{"compound": "Ta7NbC2N2", "space_group": "Pm", "method": "r2SCAN", "density [g/cm³]": 14.34, "average nearest-neighbour interatomic distance [Å]": 2.171, "a-axis lattice constant [Å]": 4.899, "unit-cell edge length b [Å]": 3.100, "cell parameter along the c axis [Å]": 10.76, "β (conventional cell) [degrees]": 90.19}
{"compound": "Ga2AlN3", "space_group": "Cmc21", "system": "neutral Al-on-Ga antisite (Al_Ga) (site 2 of 2), 24-atom host supercell", "method": "MS2", "computed widest gap in the density of states around EF [eV]": 2.861, "computed highest occupied to lowest unoccupied eigenvalue gap [eV]": 2.861, "experimental value": "Ga2AlN3 (alloy, P63mc): band gap = 4.09 eV (film, photoluminescence peak)"}
{"compound": "CdV2O6", "space_group": "C2/m", "system": "(010) surface, 3.6 Å film", "method": "r2SCAN", "VBM depth below vacuum [eV]": 7.62}
{"compound": "Al2PAs", "space_group": "R-3m", "method": "MACE-MPA-0 (machine-learned potential)", "C44 [GPa]": 49.10}